r2SCAN run on Ca₅Si₃ in I4/mcm (remark: doubtful: it includes the strain energy of another functional's geometry) finished: ΔH_f = -0.55 eV per atom; vs experimental value: formation enthalpy -442.4 kJ/mol (powder, 298 K, Knudsen effusion mass spectrometry and microbalance)
PBE+D3(BJ) run on AlB₃N₄ in Imm2 finished: unit cell dimension a = 2.638 Å, length of lattice vector b = 13.25 Å, unit cell dimension c = 4.705 Å, D_calc = 2.330 g cm⁻³, nearest-neighbor distance averaged over all atoms = 1.499 Å